Formula; Space group; System; Method; Result; experimental value
CrB-type HfAl; -; at 10 GPa; r2SCAN meta-GGA; "a 3.153 angstrom; unit-cell edge length b 10.58 angstrom; c lattice constant 4.183 angstrom; calculated density 9.776 g/cm³; mean NN distance 2.679 angstrom; shortest bond length from Hf to its first coordination sphere 2.799 angstrom"; "HfAl (Bf type, Cmcm) at ambient pressure: density 8.97 g/cm³ (powder, directly measured density); HfAl (Cmcm): a = 3.253, b = 10.822, c = 4.28 Å (on the paper's own axes)"
CoNiAs2; P-3m1, trigonal; -2.4% uniaxial strain along [11-20]; DFT (PBE); average transverse strain 0.862 %; -
Pt3Zn3Ga2; Pm, monoclinic; on the lattice of Pt3Hg3Ga2; DFT (PBE); D(E) averaged from about 0.2 eV below to about 0.2 eV above E_F 0.395 states/eV per atom; -
GaAlO3; R-3, rhombohedral; +2.4% biaxial strain in the (10-10) plane; HSE06@PBE; computed bandgap energy 5.01 eV; GaAlO3 (alloy, R-3c): band gap 6.45 eV (film, XPS energy-loss onset)
Au4Li; R-3m, rhombohedral; -1.5% biaxial strain in the (0001) plane, other dimensions held; DFT (PBEsol); D(E) averaged from about 0.2 eV below to about 0.2 eV above E_F 0.274 states/eV per atom; -
MgSnO3; R3c, rhombohedral; -3% uniaxial strain along [0001]; DFT (PBE); computed smallest direct gap 2.631 eV; -
Rh3AgB4; Pmm2, orthorhombic; +0.5% uniaxial strain along [001]; DFT (PBE); volume per atom 10.7 Å³ per atom; -
zincblende BP; F-43m, cubic; -; PBE+D3(BJ); "average high-frequency dielectric constant 9.149; n_∞ (orientational average) 3.025; birefringence Δn (n_e − n_o) 0.000"; electronic permittivity 7.8 (300 K), refractive index 3.25 (at 589 nm)